SCAN run on In2AlBSb4 (Amm2) (remark: doubtful: it includes the strain energy of another functional's geometry) finished: formation energy = 0.12 eV/atom
mBEEF run on ZrGe2CuN (P4/mmm) finished: volume = 15.4 Å³/atom
PBEsol run on hexagonal Ni3In, -0.8% uniaxial deformation along [1-100] (remark: without LO-TO splitting) finished: highest zone-center phonon frequency = 272 cm-1
r2SCAN run on Si2N2O (Cmc21), -1.5% uniaxial strain along [001], other dimensions held finished: energy relative to the unstrained cell = 3.107 meV/atom, uniaxial stress, positive in tension = -5.153 GPa
PET-OMAD-S (machine-learned potential) run on ScGe2 (Cmcm) finished: lowest optical phonon at the zone centre (negative if imaginary) = 79.98 cm⁻¹
PBEsol run on Fe3Ti2Si (P-3m1) finished: formation energy = -0.69 eV/atom; vs observed: Fe3Ti2Si (alloy, P63/mmc): formation enthalpy = -335.4 kJ/mol (isoperibolic calorimetry)
ωB97X run on Ga4TeS3 (P3m1), -1.5% (0001) biaxial strain finished: calculated smallest direct gap = 5.201 eV
r2SCAN run on LiNi2Sb (Fm-3m) (remark: without LO-TO splitting) finished: highest zone-center phonon frequency = 393 cm-1